First-principles data

DFT-LDA gives the orthorhombic germanium monotelluride(001) surface (Pnma) (thickness t = 4.3 Å) (remark: doubtful: it includes the strain energy of another functional's geometry) a surface energy σ of 0.39 J/m².
DFT (PBE) gives monoclinic Nb2O8ScY (P2) a conduction-band effective mass of 2.21 m0.
HSEsol gives the rutile titania(100) surface (P42/mnm) (thickness t = 11.5 Å) an electron affinity (EA) of 5.13 eV. Measurements on TiO2 (rutile, P42/mnm) find an electron affinity of 4 eV (single crystal, vacuum-reduced n-type, derived using Au work function 4.9 eV, Au Schottky barrier height).
DFT (PBE) predicts that a neutral missing potassium atom (site 1 of 3) in monoclinic K6O7Si2 (P21/c) (calculated in a cell of 30 atoms) has a largest local magnetic moment (spin contribution) of 0.098 Bohr magnetons.
revPBE predicts that the hexagonal cadmium(II) telluride(10-10) surface (thickness t = 16.2 Å) has a computed E_g^dir of 1.222 eV. Experimentally, CdTe (P63mc) has a band gap of 1.47 eV (film, UV-Vis absorption).
DFT (PBE) gives the tetragonal Ga2In2K(100) surface (I4/mmm) (thickness t = 6.9 Å) (remark: doubtful) an average DOS within approximately ±0.2 eV of the Fermi level of 0.461 states/eV per atom.
RPBE predicts that a (110) surface slab of NiPtZn2 (~9 Å thick ({101} of the parent tetragonal lattice)) has a work function of 4.19 eV.
DFT (PBEsol) predicts that the orthorhombic molybdenum diphosphide(010) surface (Cmc21) (thickness t = 16.7 Å) has a work function of 4.84 eV.